Calculated properties

| compound | space group | case | theory | ab-plane electron-phonon resistivity at 300 K [uOhm cm] | c-axis electron-phonon resistivity at 300 K [uOhm cm] | λ$_{e}$-ph | electron mean free path λ (300 K) [nm] | expt. |
|---|---|---|---|---|---|---|---|---|
| trigonal ZrNiCuAl | P$\bar{3}$m1, no. 164 | - | r2SCAN meta-GGA | 23.55 | 55.78 | 0.288 | 6.151 | - |
| tetragonal LaGa$_{2}$Al$_{2}$ | I4/mmm, no. 139 | - | r2SCAN meta-GGA | 24.55 | 15.90 | 0.501 | 6.711 | - |
| YRh2Sn | I4/mmm | - | r2SCAN meta-GGA | 42.68 | 7.655 | 0.259 | 10.62 | - |
| CuInSn | P4/nmm | - | r2SCAN meta-GGA | 9.742 | 11.07 | 0.472 | 11.47 | - |
| rhombohedral Sc$_{3}$S$_{2}$ | R$\bar{3}$m, no. 166 | +2.4% [0001] uniaxial strain, lateral dimensions fixed | r2SCAN meta-GGA | 108.8 | 71.19 | 0.437 | 2.749 | - |
| hexagonal La$_{3}$CoAl$_{3}$Si$_{2}$ | P$\bar{6}$2m, no. 189 | - | r2SCAN meta-GGA | 77.41 | 50.89 | 0.308 | 5.493 | - |
| tetragonal Hf$_{2}$Ga | I4/mcm, no. 140 | - | DFT (PBEsol) | 46.77 | 21.38 | 0.496 | 3.676 | - |
| tetragonal CaIrGe$_{3}$ | I4mm, no. 107 | - | r2SCAN meta-GGA | 37.75 | 23.91 | 0.492 | 6.830 | - |
| rock-salt HfN | Fm-3m | +2% biaxial strain in the (111) plane | r2SCAN meta-GGA | 17.62 | 17.73 | 1.015 | 3.980 | unstrained HfN (Fm-3m): resistivity = 33 μΩ cm (295 K, handbook value); unstrained HfN (rock-salt, Fm-3m): resistivity = 33 μΩ cm (bulk, approximate) |
| rhombohedral LaPdAuAg | R3m, no. 160 | - | r2SCAN meta-GGA | 18.65 | 52.09 | 0.347 | 7.938 | - |
| tetragonal Zr$_{3}$In$_{2}$Zn | P4/mmm, no. 123 | - | r2SCAN meta-GGA | 23.00 | 111.6 | 0.375 | 6.703 | - |
| Mg2PtSi | P63/mmc | on the lattice of Mg2PtAl | DFT (PBEsol) | 11.72 | 75.36 | 0.293 | 13.61 | - |